Computed values

When BaSrTi2O6 (P4/mmm) (+3% uniaxial strain along [001]) is calculated with rigid-ion Morse (force field), the volume is 12.6 Å³/atom.

We ran PBEsol on Pt5Pd3Si8 (Pm) (-2% uniaxial strain along [001]) and found that its volume is 14.7 Å³/atom.

We ran r2SCANh on 2H-CuGaO2 (P63/mmc) and found that its calculated band gap is 1.91 eV. As measured, CuGaO2 (phase not stated) has an optical gap of 3.6 eV (direct absorption edge, at F and L points).

When the lead hafnium oxide PbHfO$_3$ (I4/m) (+3% biaxial strain parallel to (001), zero out-of-plane strain) is calculated with PBEsol, the hole mass (harmonic mean over directions) is 1.146 m_e, the energy relative to the unstrained cell is 4.698 meV/atom and the mean in-plane stress, positive in tension is 1.768 GPa.

We ran PBE+D3(BJ) on 2H-SiC (starting from the wurtzite structure) (remark: doubtful: it includes the strain energy of another functional's geometry) and found that its formation energy is -0.29 eV/atom. In the lab, SiC (β, cubic, F-43m) shows a formation enthalpy of -65.3 kJ/mol (298 K).

We ran PBE+D3(BJ) on NbPBr (P-6m2) (under biaxial strain of -1.5% in the (0001) plane) and found that its volume is 19.3 Å³/atom.

When Pt$_2$Pd$_2$GeSi (Cm) (uniaxial strain ∥ [010]: -1.2%) is calculated with PBEsol, the volume is 15.7 Å³/atom.

When a sheet of tungsten molybdenum selenide WMoSe$_4$ (uniaxial strain of -0.75% in the sheet plane, transverse to the shortest primitive vector) is calculated with HSE06@PBE, the electron affinity is 3.26 eV.

We ran PBE on CuPt-ordered Ga2PAs (R3m) and found that its calculated smallest direct gap is 0.719 eV. In experiments on GaP0.5As0.5 (alloy, F-43m), the smallest direct gap is 2.04 eV (polycrystal, 1e+17 carriers per cm³, 300 K, electroreflectance).

When the Fe-Pt-Ni compound Fe$_5$Pt$_3$Ni$_4$ (Pm) is calculated with EAM (force field) (remark: without LO-TO splitting), the highest zone-center phonon is 279 cm-1.

We ran LDA on the hafnium tungsten titanium oxide Hf$_2$WTiO$_8$ (C2/m) (remark: doubtful: it includes the strain energy of another functional's geometry) and found that its formation energy is -3.21 eV/atom.

When GeSi$_3$O$_8$ (C2/m) (under biaxial strain of -0.5% in the (100) plane) is calculated with PBEsol, the electron effective mass is 0.45 m_e.

We ran SevenNet-0 (machine-learned potential) on the Co-In compound CoIn$_3$ (P6$_3$/mmc) and found that its elastic constant C11 is 38.44 GPa, its elastic constant C12 is 46.28 GPa, its elastic constant C13 is 50.60 GPa, its elastic constant C33 is 122.2 GPa and its elastic constant C44 is 13.33 GPa.

When Sr5Si3 (I4/mcm) is calculated with PBE, the volume is 32.3 Å³/atom. In experiments on it, the volume is 32.17 Å³/atom (298 K, diffraction).

When Li$_2$SiO$_3$ (Cmc2$_1$) is calculated with PBE, the volume is 10.2 Å³/atom. In the lab, Li2SiO3 (Cmc21) shows a volume of 9.84 Å³/atom (diffraction).

When TaVCN (P31m) (uniaxial strain ∥ [11-20]: +1.5%) is calculated with PET-OMat-S (machine-learned potential), the energy relative to the unstrained cell is 3.498 meV/atom and the uniaxial stress, positive in tension is 7.355 GPa.

We ran SevenNet-0 (machine-learned potential) on the tantalum niobium oxide TaNbO$_5$ (P2/m) (under biaxial strain of +1% in the (100) plane) and found that its energy relative to the unstrained cell is 2.202 meV/atom and its mean in-plane stress, positive in tension is 2.632 GPa.

When NbMoS4 (Pmma) (at 2 GPa) is calculated with PBE+D3(BJ), the volume is 17.3 Å³/atom.

We ran PBE on WAl5 (P6322) and found that its elastic constant C33 is 284.3 GPa and its elastic constant C44 is 107.2 GPa.

When hexagonal YAlO$_3$ is calculated with RPBE, the volume is 12.3 Å³/atom. Experimentally, it has a volume of 12.34 Å³/atom (diffraction).

We ran PBEsol on Pb2HfTiO6 (R3m) and found that its volume is 13.1 Å³/atom.

When a sheet of zirconium telluride ZrTe$_2$ (-1.5% equibiaxial in-plane strain) is calculated with PBEsol, the density of states within about 0.2 eV of the Fermi level is 0.365 states/eV per atom, the energy relative to the unstrained cell is 4.142 meV/atom and the mean in-plane stress, positive in tension is -1.002 N/m.

When the yttrium aluminum oxide Y$_3$AlO$_6$ (Cm) (under biaxial strain of +1.2% in the (001) plane) is calculated with PET-OMAD-S (machine-learned potential), the volume is 14.1 Å³/atom.

When a sheet of BiSbS$_3$ is calculated with PBE (remark: doubtful), the electron affinity is 5.28 eV.

We ran PBE+SOC on rock-salt HfC (Fm-3m) (-1% uniaxial strain along [001]) and found that its density of states within about 0.2 eV of the Fermi level is 0.132 states/eV per atom.

We ran PBE+U on Mg2FeZn2O5 (C2/m) and found that its calculated gap between filled and empty bands at the mesh's k-points, which can be wider than the band gap (0 if under 0.1 eV) is 1.55 eV.

When the tantalum niobium nitride TaNbN$_2$ (Amm2) is calculated with MACE-MPA-0 (machine-learned potential), the energy relative to the Pmma order is 5.587 meV/atom.

When Hf$_2$TiSiO$_8$ (I-4m2) is calculated with mBJ, the calculated smallest direct gap is 4.730 eV.

When α-Ti (P6$_3$/mmc) (uniaxial strain ∥ [1-100]: +0.5%) is calculated with LDA, the density of states within about 0.2 eV of the Fermi level is 1.051 states/eV per atom, the energy relative to the unstrained cell is 0.121 meV/atom and the uniaxial stress, positive in tension is 0.442 GPa.

When the vanadium tungsten tin silicide V$_4$W$_4$SnSi$_3$ (P-43m) is calculated with vdW-DF-cx, the density of states within about 0.4 eV of the Fermi level is 1.031 states/eV per atom, the spin polarisation near the Fermi level is -7.81 % and the largest spin moment on one atom is 0.976 μB.

When the calcium aluminum hafnium oxide CaAl$_2$HfO$_6$ (Imm2) is calculated with HSE06@PBE, the calculated band gap is 6.01 eV.

When the tantalum vanadium nitride Ta$_5$VN$_3$ (Cm) is calculated with PBE, the density of states within about 0.2 eV of the Fermi level is 0.419 states/eV per atom.